{"formula": "tetragonal Co4FeCr3", "sg": "No. 139", "xc": "LDA (VWN)", "remark": "doubtful", "net magnetic moment μ [μ_B/atom]": 0.1}
{"formula": "tetragonal Cu3RhHf2", "sg": "No. 99", "xc": "DFT-r2SCAN", "volume per atom [Å³ per atom]": 15}
{"formula": "Pd2Te3", "sg": "R-3m", "xc": "HSEsol", "electronic density of states near the Fermi level (within about 0.2 eV) [states/eV per atom]": 0.294}
{"formula": "Fe10CoPd", "sg": "P-1", "xc": "DFT-HSE06", "formation energy from the elements [eV/atom]": -0.1}
{"formula": "hexagonal GaBN2", "sg": "No. 187", "case": "under 4 GPa", "xc": "HSE06+D3", "volume change [%]": -12.58}
{"formula": "monoclinic C5H11NO5", "sg": "No. 9", "observed": "volume = 8.36 Å³/atom (122 K, diffraction)", "xc": "HSE06+D3", "volume per atom [Å³ per atom]": 8}
{"formula": "tetragonal Ga2Ru4MnMg", "sg": "No. 123", "case": "P4/mmm chemical order, 100% hetero-pairs", "xc": "DFT-PBEsol", "electronic density of states near the Fermi level (within about 0.4 eV) [states/eV per atom]": 0.865, "spin polarization near EF [%]": 11.39, "max. atomic spin moment ms [μ_B]": 2.480}
{"formula": "tetragonal ScSbTe", "sg": "No. 129", "xc": "PET-OMAD-S (machine-learned potential)", "VRH shear modulus G [GPa]": 31.54, "modulus of elasticity (Hill average) [GPa]": 81.55, "elastic constant C11 [GPa]": 102.5, "elastic constant C12 [GPa]": 64.43, "elastic constant C13 [GPa]": 41.77, "elastic constant C33 [GPa]": 94.23}
{"formula": "chalcopyrite CuBSe2", "sg": "I-42d", "case": "+0.5% biaxial strain in the (100) plane", "xc": "PET-OMat-S (machine-learned potential)", "volume per atom [Å³ per atom]": 17}
{"formula": "Cr13Sn3", "sg": "Pm-3m", "xc": "PET-OMat-S (machine-learned potential)", "formation energy from the elements [eV/atom]": 0.2}
{"formula": "Bi2ScSbTe6", "sg": "Pm", "xc": "rVV10", "formation energy from the elements [eV/atom]": -0.4}
{"formula": "triclinic Ga2Cu2SSe3", "sg": "No. 1", "observed": "CuGaS0.5Se1.5 (alloy, I-42d): band gap = 1.87 eV (experimental value quoted from Samanta)", "xc": "DFT-PBEsol", "theoretical band-gap energy [eV]": 0.3}
{"formula": "Fe6GaTl", "sg": "P4/mmm", "xc": "DFT-r2SCAN", "net magnetic moment μ [μ_B/atom]": 1.9}
{"formula": "tetragonal Fe2NbTiTa4", "sg": "No. 123", "xc": "DFT-HSE06", "electronic density of states near the Fermi level (within about 0.2 eV) [states/eV per atom]": 0.628, "spin polarization near EF [%]": 9.27, "max. atomic spin moment ms [μ_B]": 2.084}
{"formula": "rhombohedral SnSi7C2Ge6", "sg": "No. 160", "case": "ε_biax = -0.8% in the (0001) plane", "xc": "GFN1-xTB (tight binding)", "theoretical band-gap energy [eV]": 0.0}
{"formula": "tetragonal indium vanadate (InVO4)", "sg": "No. 88", "case": "applied [100]–[001] shear of +1.5%", "xc": "PET-OMAD-S (machine-learned potential)", "energy relative to the unstrained structure [meV/atom]": 0.190, "tangential stress [GPa]": 0.413}
{"formula": "orthorhombic Ga4InP2As3", "sg": "No. 44", "case": "ε_biax = -4.5% in the (001) plane", "xc": "PET-OMAD-S (machine-learned potential)", "energy relative to the unstrained structure [meV/atom]": 31.29, "average in-plane stress (tensile positive) [GPa]": -5.194}
{"formula": "trigonal PdCr2Te6", "sg": "No. 162", "case": "under 8 GPa", "xc": "OFR2", "volume per atom [Å³ per atom]": 22}
{"formula": "trigonal Hg3MgSe3Te", "sg": "No. 156", "case": "ε_biax = -3% in the (11-20) plane", "xc": "DFT-r2SCAN", "volume per atom [Å³ per atom]": 29}
{"formula": "tetragonal sodium tetrathiotantalate (Na3TaS4)", "sg": "No. 121", "xc": "SCAN", "remark": "doubtful: it includes the strain energy of another functional's geometry", "formation energy from the elements [eV/atom]": -1.3}
{"formula": "orthorhombic ordered Mg0.25Hg0.75Se", "sg": "No. 25", "xc": "GW (G0W0 from HSE06)", "theoretical band-gap energy [eV]": 0.5}
{"formula": "orthorhombic ZnCs2Si", "sg": "No. 63", "xc": "PBEsol+D3(BJ)", "hole effective mass (harmonic mean over directions) [m0]": 0.548}
{"formula": "cubic PtCoMnMg", "sg": "No. 216", "xc": "RPA@PBEsol", "remark": "doubtful: it includes the strain energy of another functional's geometry", "formation energy from the elements [eV/atom]": -0.3}
{"formula": "orthorhombic CN", "sg": "No. 58", "case": "under 16 GPa", "xc": "DFT-HSE06", "maximum first-shell bond length around nitrogen [Å]": 1.449, "volume change [%]": -3.978}
{"formula": "HfMnRhFe", "sg": "F-43m", "xc": "DFT (LDA)", "electronic density of states near the Fermi level (within about 0.2 eV) [states/eV per atom]": 0.799, "average vF [10⁵ m/s]": 2.205, "spin polarization near EF [%]": 32.62, "max. atomic spin moment ms [μ_B]": 3.163}
{"formula": "ZrTi3B2", "sg": "P1", "case": "P1 order with 46% unlike pairs", "xc": "DFT-HSE06", "remark": "doubtful: it includes the strain energy of another functional's geometry", "ΔE vs. Cm order [meV/atom]": 1.336}
{"formula": "MnFe14Al", "sg": "Cmmm", "case": "+1% uniaxial strain along [001]", "xc": "DFT-PBEsol", "a-axis length [Å]": 5.567, "b lattice parameter [Å]": 7.913, "c-axis length [Å]": 7.985, "ρ [g/cm^3]": 8.154, "average nearest-neighbor distance ⟨dNN⟩ [Å]": 2.411, "minimum first-shell distance around Al [Å]": 2.419}
{"formula": "cubic HgCa3O", "sg": "No. 221", "xc": "DFT-r2SCAN", "ρ [g/cm^3]": 5.001, "average nearest-neighbor distance ⟨dNN⟩ [Å]": 2.609, "a-axis length [Å]": 4.818, "average distance from the Hg site to its 12 nearest neighbors [Å]": 3.407}
{"formula": "rhombohedral Zn2CdMgS4", "sg": "No. 160", "case": "+1.5% (0001) biaxial strain, out-of-plane dimension fixed", "xc": "DFT (LDA)", "electron effective mass m* [m0]": 0.16}
{"formula": "tetragonal Mn4CrNb5", "sg": "No. 123", "case": "ε_biax = -1.5% in the (001) plane", "xc": "DFT-PBEsol", "electronic density of states near the Fermi level (within about 0.2 eV) [states/eV per atom]": 0.637, "max. atomic spin moment ms [μ_B]": 0.056, "energy relative to the unstrained structure [meV/atom]": 10.17, "average in-plane stress (tensile positive) [GPa]": -7.680}
{"formula": "RhAgCu5Al", "sg": "Pmm2", "case": "+3.38% shear strain between [010] and [001]", "xc": "DFT-r2SCAN", "remark": "doubtful", "maximum first-shell bond length around silver [Å]": 2.746}
{"formula": "scheelite-type calcium molybdate", "xc": "HISS", "remark": "doubtful", "hole effective mass (harmonic mean over directions) [m0]": 1.983}